Simulation summary

1. Zr2Co in I4/mcm: vdW-DF2 energy of formation -0.29 eV/atom; vs measured: formation enthalpy -79.3 kJ/mol (by direct synthesis calorimetry)
2. MnBr2 in P-3m1: BEEF-vdW energy of formation -0.95 eV/atom; vs measured: formation enthalpy -384.9 kJ/mol (hexagonal, 298 K)
3. chalcopyrite AgAlS2 in I-42d: rVV10 energy of formation -0.82 eV/atom
4. cubic HgF2: HSE06+D3 energy of formation -1.49 eV/atom; vs measured: formation enthalpy -422.6 kJ/mol (cubic, 298 K)
5. B1 RbCl: revTPSS energy of formation -2.01 eV/atom; vs measured: formation enthalpy -105.9 kcal/mol (298 K)
6. SrIn2As2 in P63/mmc: HSE06+D3 energy of formation -0.74 eV/atom
7. orthorhombic CaBr2: HSEsol energy of formation -2.23 eV/atom; vs measured: formation enthalpy -682.8 kJ/mol, or -2.359 eV/atom
8. cubic ZrO2 in Fm-3m: vdW-DF3-opt2 energy of formation -3.63 eV/atom; vs measured: ZrO2 (α, P21/c): formation enthalpy -1097.5 kJ/mol, or -3.7915 eV/atom (298 K)
9. TlPbI3 in Cmcm: revPBE+D3 (remark: D3 may have made this false) energy of formation -0.65 eV/atom
10. rock-salt SnTe in Fm-3m: PBE energy of formation -0.29 eV/atom; vs measured: formation enthalpy -61.2 kJ/mol (NaCl structure (B1), 298 K)
11. D022 TaAl3: HSE06+D3 energy of formation -0.42 eV/atom; vs measured: formation enthalpy -95.3 kJ/mol (298 K, Knudsen effusion mass spectrometry)
12. Na2ZnGe2S6 in Cc: OFR2 energy of formation -0.76 eV/atom
13. Co2Al5 in P63/mmc: HSE06 energy of formation -0.31 eV/atom; vs measured: formation enthalpy -294 kJ/mol, or -0.435 eV/atom (ε)
14. wolframite-type MgMoO4: BLYP energy of formation -2.44 eV/atom; vs measured: MgMoO4 (C2/m): formation enthalpy -329.9 kcal/mol (298 K)
15. NdTe2 in P4/nmm: rev-vdW-DF2 energy of formation -1.30 eV/atom
16. FeB-type TiB: MS2 energy of formation -0.84 eV/atom; vs measured: formation enthalpy -160.2 kJ/mol, or -0.8302 eV/atom (orthorhombic, 298 K)